compound, symmetry, system, theory, remark, result, experimental value
La2ScAl3O9, P-3m1, -, DFT (PBE), -, hole mass (harmonic mean over directions) 0.805 m_e, -
KLaCr2O6, P4/mmm, at 2 GPa, DFT (PBE), -, lowest optical phonon at the zone centre (negative if imaginary) 101.0 cm⁻¹, -
cubic barium fluoride, -, -, B3LYP, -, theoretical smallest direct gap 9.199 eV, smallest direct gap 11.0 eV (far-UV reflectance)
tungsten disulfide, -, "free-standing 2D crystal, uniaxial strain εxx = +3%, x ∥ shortest lattice vector", DFT (PBE), -, work function 5.74 eV, -
ZrVS4, Pc, without spin polarization, DFT (PBEsol), -, volume 17.2 Å³ per atom, -
FePtPdNi, Pmm2, +1.2% biaxial strain parallel to (001), EAM (force field), -, "energy relative to the unstrained cell 1.577 meV/atom; mean in-plane stress, positive in tension 1.560 GPa", -
L10 NiFe, P4/mmm, -, r2SCAN meta-GGA, -, net moment 1.76 μB per atom, "Fe0.5Ni0.5 (alloy, Fm-3m): saturation moment per atom 1.69 μB (experimental value quoted from Swartzendruber et al.)"
beta-gallium oxide, C2/m, -, HSE06@PBE, -, theoretical band gap 4.02 eV, band gap 4.9 eV (bulk)
WSnSe4, P-6m2, +2.4% biaxial strain parallel to (0001), rev-vdW-DF2, -, strain normal to the (0001) plane -2.595 %, -
MnFe2Pt, Pmm2, +3% axial strain in the [010] direction, DFT-LDA, -, density of states within about 0.2 eV of the Fermi level 0.883 states/eV per atom; spin polarisation near the Fermi level -14.48 %; largest spin moment on one atom 3.269 μB, -
SnSe, -, "sheet, -1% biaxial strain in its plane", DFT (PBE), -, mean distance to the nearest neighbour 2.727 Å; height between the outermost atoms 2.772 Å; shortest distance from Se to its first shell of neighbours 2.727 Å, -
Ga5AlSb6, P3m1, -, PET-OMAD-S (machine-learned potential), -, volume 28.6 Å³ per atom, -
thorium diarsenide, P4/nmm, -, vdW-DF-cx, -, density of states within about 0.2 eV of the Fermi level 0.374 states/eV per atom, -
In7AlN8, Pm, -, PET-OMAD-S (machine-learned potential), -, shear modulus (Hill average) 54.96 GPa; Young's modulus (Hill average) 145.6 GPa; Poisson's ratio (Hill average) 0.324; Vickers hardness (empirical estimate) 8.299 GPa; longitudinal speed of sound in a polycrystal 5.662 km/s; transverse speed of sound in a polycrystal 2.886 km/s, -
Mn2RuPt, P4/mmm, at 2 GPa, vdW-DF-cx, -, net moment 1.88 μB per atom, -
CdZn2S2Se, P3m1, -, HSE06@PBE, -, theoretical band gap 2.34 eV, -
MoSeTe, -, "sheet, -3% uniaxial strain along a shortest lattice vector", Stillinger-Weber (force field), -, lowest optical phonon at the zone centre (negative if imaginary) 136.1 cm⁻¹, -
TaWCo6, P-6m2, -2.4% biaxial strain in the (11-20) plane, MACE-MPA-0 (machine-learned potential), -, volume 11.6 Å³ per atom, -
Zr4Al3C6, P63/mmc, "+2% uniaxial strain along [11-20], other dimensions held", DFT (PBEsol), -, theoretical band gap 0.00 eV, -
SnSi4C5, R3m, -1.6% axial strain in the [0001] direction, DFT (PBE), -, mean electron mass 0.34 electron masses, -
NiAs-type titanium monoantimonide, P63/mmc, +2% axial strain in the [0001] direction, AM05, -, density of states within about 0.2 eV of the Fermi level 0.933 states/eV per atom; mean Fermi velocity 2.562 10⁵ m/s, -
Li7TaO6, R3, +1% biaxial strain parallel to (0001), DFT (PBE), doubtful, mean electron mass 2.56 electron masses, -
Pb2ZrTiS6, Amm2, -, rSCAN, -, hole mass (harmonic mean over directions) 0.620 m_e, -
Sc3Ga2AlN6, Cm, -0.8% biaxial strain parallel to (100), DFT (PBE), -, static permittivity 13.3, -